Calculated properties

At the DFT-PBE level, B substituting for Si (site 1 of 3) in Ge3Si3N8 (Pm) (1 in 6) (remark: doubtful: it includes the strain energy of another functional's geometry) shows a substitution energy of 2.6 eV. According to GLLB-SC, GeSiO4 (Pmn21, no. 31) has a calculated band-gap energy of 5.0 eV. At the PBE0@PBE level, WMoSe4 (Cm) shows a calculated minimum vertical band gap of 2.449 eV. Experimentally, WMoSe4 (alloy, P63/mmc) has a smallest direct gap of 1.56 eV (optical absorption at room temperature). At the DFT-r2SCAN level, neutral tellurium on the bismuth site (Te_Bi) in a sheet of Bi2Te2S (35-atom host supercell) (remark: doubtful) shows a total spin moment m_s of the cell of 0.500 μ_B and a maximum atom-resolved spin moment of 0.107 μ_B. At the DFT (LDA) level, a nanosheet of CdCl2-type CoCl2 (thickness of 2 layers) shows a maximum atom-resolved spin moment of 2.465 μ_B. According to DFT (LDA), Mg4AsBr3Cl2 (P-62m, no. 189) has a ΔH_mix relative to Mg4AsCl5 (P-62m) and Mg4AsBr5 (P-62m) of -9.468 meV atom⁻¹, a hole effective mass m_h* harmonically averaged over directions of 2.801 m_0, a Voigt–Reuss–Hill shear modulus of 10.38 GPa, a modulus of elasticity (Hill average) of 28.60 GPa, an elastic tensor component C11 of 53.29 GPa and an elastic tensor component C12 of 47.43 GPa. At the PET-OMat-S (machine-learned potential) level, a neutral Hg-on-Sn antisite in Mg6HgSn (P4/mmm) (32-atom cell, from the pure elements) shows a formation energy of -0.1 eV. At the DFT-r2SCAN level, silicon incorporated on the arsenic sublattice (Si_As) in rock-salt YAs (sublattice concentration 1/16) shows a density of states within about 0.4 eV of the Fermi energy of 0.187 states/eV per atom.